Compound & Space group & Case & Functional & Remark & Result & experimental value \\
\hline
Al₅PSb₄ & I4̄ & - & EV93 & - & directionally averaged hole effective mass (harmonic mean) 0.247 m_0 & - \\
GaNi₂Pd & P4/mmm & (110) in-plane biaxial strain of -1.6% & HSE06 & doubtful: it relaxed to a cell whose proportions differ from the given one's by over 8% & lowest optical-branch frequency at the BZ center (negative for an imaginary mode) 118.6 cm⁻¹ & - \\
PdCs₂O₂ & Cmc2₁ & - & PBEsol & - & transverse elastic wave velocity in the polycrystal 1.614 km/s; Debye temperature Θ_D from the average sound velocity 199.1 K & - \\
NiSi2 & Fm-3m & +3% uniaxial strain along [110] & r2SCAN & - & V/N 13 Å^3/atom & unstrained NiSi2 (Fm-3m): volume 13.17 Å³/atom (diffraction) \\
Sr₃PBr₃ & Pm3̄m & - & HISS & - & V/N 34 Å^3/atom & - \\
LaYO₃ (lanthanum yttrium oxide) & P3m1 & - & PET-OMat-S (machine-learned potential) & - & V/N 15 Å^3/atom & - \\
WCo2B4 & Immm & - & LDA & - & calculated band gap 0.0 eV & - \\
Mg₃NBi & Pm3̄m & P = 15 GPa & PBEsol+D3(BJ) & - & calculated band gap 0.9 eV & - \\